With r²SCAN, we obtain for a (211) slab of ZrBi2 (I4/mcm) a surface energy of 0.83 J/m². Calculations on a (100) slab of TbBiCu2O2S2 (P4mm) with r²SCAN yield a surface energy of 0.89 J/m². With r²SCAN, we obtain for Hf6Ru2Pd5Al16 (I4/mmm) a formation energy of -0.74 eV per atom. Calculations on Cu3Mg2TaO6 (P6_3/mcm) with r²SCAN yield a volume of 11.8 Å³ per atom. With r²SCAN+rVV10, we obtain for ScSbSe3 (Fddd) a volume of 26.3 Å³ per atom. Calculations on Zn16IrP7N24 (Pm) with r²SCANh yield a calculated band gap with spin-orbit coupling of 1.71 eV, a density of 5.84 g/cm³ and an energy above competing phases of 80 meV/atom. With r²SCAN, we obtain for HfNb4O8 (P6_3/mmc) a formation energy of -2.81 eV per atom. Calculations on Sn2P2Se6 (R-3) with HSE06+D3 yield a volume of 25.8 Å³ per atom. Experiment gives Sn2P2Se6 (P21/c) a volume of 25.25 Å³/atom (diffraction). Calculations on Ba2OsO6 (Fm-3m) with GGA-PBEsol yield a bulk modulus of 64 GPa. With r²SCAN+U, we obtain for CsLiNi12Ta2O18 (C2/m) a largest atomic moment of 1.66 μB, a magnetisation of 0.00 T and a lead of parallel spins over the best other order of -68 meV per magnetic atom. Calculations on AgIn(SO4)2 (C2/m) with r²SCANh yield a calculated band gap of 4.01 eV. Calculations on Mg4Ag11Be (Amm2) with r²SCAN yield a shear modulus of 26 GPa and a Young's modulus of 70 GPa. Calculations on PdIn2O4 (P2_1/c) with r²SCAN+rVV10 yield a calculated band gap of 0.82 eV. Calculations on SnTe2 (tin ditelluride) (Pa-3) with r²SCAN yield a shear modulus of 4 GPa and a Young's modulus of 12 GPa. Calculations on Ba4Ga3TcO12 (Im-3m) (ion: H, by: interstitial, directions: 3) with r²SCAN (on a learned potential's structures, which DFT didn't relax again where its forces were small, with any size correction from that potential's own relaxations) yield a migration barrier for interstitial H in all three directions of 0.22 eV. With RPBE, we obtain for a (010) slab of HgZn2Se3 (Cc) (remark: relaxed again to a volume 10% larger than its try's) an adsorption energy of C by RPBE of 5.18 eV.